Simulation summary

Experimentally, unstrained Ag5SbS4 (Cmc21) has a volume of 20.87 Å³/atom (diffraction). GGA-PBEsol predicts that Ag5SbS4 in Cmc21 (-2% equibiaxial strain in (010)) has a volume of 19.7 Å³ per atom.
PET-MAD-S 1.6 (machine-learned potential) predicts that CdZnCl4 in I-4 (-0.5% biaxial strain in the (100) plane) has a volume of 28.3 Å³ per atom.
GGA-PBEsol gives Hf3VAlSi3 in Pm (+3.6% strain applied along the [010] axis) a volume of 16.5 Å³ per atom.
SevenNet-l3i5 (machine-learned potential) predicts that ordered Ga0.6Al0.4As0.8Sb0.2 in R3m (+1.6% equibiaxial strain in (0001)) has a volume of 25.4 Å³ per atom.
PET-OMAD-S (machine-learned potential) gives NaHgP in P63mc a volume of 25.1 Å³ per atom.
Experiment gives Si (Fd-3m) a volume of 20.02 Å³/atom (diffraction). GGA-PBE gives diamond cubic silicon in Fd-3m a volume of 20.4 Å³ per atom.
LDA gives BaSnO2 in P4mm a volume of 17.2 Å³ per atom.
In experiments on AgF2 (Pbca), the volume is 13.80 Å³/atom (diffraction). PBE+D3(BJ) gives silver(II) fluoride (AgF2) in Fm-3m a volume of 13.2 Å³ per atom.
GGA-PBE gives Tb2Co2NiSi4 in Cmce a volume of 15.0 Å³ per atom.
GGA-PBEsol predicts that ScLaBiFeO6 in R3 has a volume of 12.8 Å³ per atom.
GGA-PBE gives IrAgCuAl9 in P4mm (+1.5% equibiaxial strain in (001)) a volume of 15.8 Å³ per atom.
GGA-PBEsol gives ordered Hf0.25Ti0.75Si in Pmmm a volume of 14.8 Å³ per atom.
GGA-PBE predicts that TiWO5 in Pmn21 (+0.8% biaxial strain in the (001) plane) has a volume of 13.7 Å³ per atom.
PET-OMat-S (machine-learned potential) predicts that HfMoN2 in P-6 has a volume of 11.6 Å³ per atom.
PET-OMat-S (machine-learned potential) predicts that La2RuAlO6 in P4/mmm (pressurized to 3 GPa) has a volume of 11.6 Å³ per atom.
In the lab, unstrained K2CaC2O6 (R-3m) shows a volume of 13.76 Å³/atom (diffraction). MACE-MPA-0 (machine-learned potential) gives K2CaC2O6 in R-3m (-1.5% biaxial strain in the (0001) plane) a volume of 14.5 Å³ per atom.
In experiments on MgRh2O4 (Fd-3m), the volume is 11.08 Å³/atom (diffraction). r²SCAN predicts that spinel MgRh2O4 in Fd-3m has a volume of 11.2 Å³ per atom.
Experimentally, unstrained NaI (Fm-3m) has a volume of 33.90 Å³/atom (diffraction). MACE-MPA-0 (machine-learned potential) gives rock-salt sodium iodide (-3% strain applied along the [111] axis) a volume of 34.5 Å³ per atom.
GGA-PBEsol gives ordered Ge0.75Si0.25 in P63mc (-1.6% equibiaxial strain in (0001)) a volume of 21.6 Å³ per atom.
When unstrained CuC2N2S2 (P-1) is measured, the volume is 17.25 Å³/atom (300 K, diffraction). vdW-DF-cx predicts that CuC2N2S2 in P-1 (-1% equibiaxial strain in (010)) has a volume of 16.4 Å³ per atom.
r²SCAN predicts that Pb3ZrTi2O9 in Pmm2 has a volume of 13.6 Å³ per atom.
PET-OMat-S (machine-learned potential) predicts that Pb4C3Ge in Amm2 (+2% strain applied along the [001] axis) has a volume of 22.8 Å³ per atom.
r²SCAN gives Au7Ag in Pmmm (+0.75% uniaxial strain along [001]) a volume of 17.5 Å³ per atom.
In experiments on TaC (Fm-3m), the volume is 11.04 Å³/atom (diffraction). WC gives rock-salt TaC in Fm-3m a volume of 11.0 Å³ per atom.